crystal	space group	measured	theory	volume [Å³/atom]
Ca2BeGeSiO7	P21	-	r2SCAN+rVV10	12
rhombohedral La₂GeTe	R3̄m, no. 166	-	DFT (r2SCAN)	33
TaIrSi	F-43m	TaIrSi (Pnma): volume 14.64 Å³/atom (diffraction)	r2SCANh	17
orthorhombic ordered Ga₀.₅Al₀.₅N	Pna2₁, no. 33	-	r2SCAN+rVV10	11
PtGe23N32	R-3m	-	r2SCANh	10
tetragonal Cu₂HgSnTe₄	I4̄2m, no. 121	-	DFT (r2SCAN)	30
trigonal Pt₆Ag₉F₂	P3̄1m, no. 162	-	DFT (r2SCAN)	16
triclinic Rb₂SnTe₄	P1̄, no. 2	-	r2SCAN+rVV10	42
BeNi7Se15S	Cm	-	DFT (r2SCAN)	18
rhombohedral In₁₅SbO₂₄	R3, no. 146	-	hybrid DFT (HSE06)	13
tetragonal YCo₂Si₂	I4/mmm, no. 139	-	DFT (r2SCAN)	14
rhombohedral cuprous ferrite	-	volume 11.41 Å³/atom (diffraction)	r2SCANh	11
triclinic Bi₂₃IrO₃₆	P1, no. 1	-	DFT (r2SCAN)	16
monoclinic Li₈Zn₄Al₂VSbS₁₆	P2, no. 3	-	r2SCAN+rVV10	20
B18C5N17	I-4	-	DFT (r2SCAN)	6
orthorhombic LiPr₂Ni₂	Immm, no. 71	-	DFT (r2SCAN)	21
Pd4Au2Hg2Sb	Cmmm	-	DFT (r2SCAN)	18
monoclinic LuTa₃O₉	P2₁/m, no. 11	-	r2SCANh	12
monoclinic Ir₄GeAs₃	Pm, no. 6	-	DFT (r2SCAN)	16
cubic PbTh₃O₈	I4̄3m, no. 217	-	DFT (r2SCAN)	14
orthorhombic Sr₃BSbN₂	Pnma, no. 62	-	r2SCAN+rVV10	26
orthorhombic Nb₃Ir₅	Amm2, no. 38	-	DFT (r2SCAN)	15
rock-salt ScSb	Fm-3m	volume 25.14 Å³/atom (diffraction)	DFT (r2SCAN)	25
triclinic Li₁₆Zn₈Al₁₆Se₃₇S₂	P1, no. 1	-	r2SCAN+rVV10	23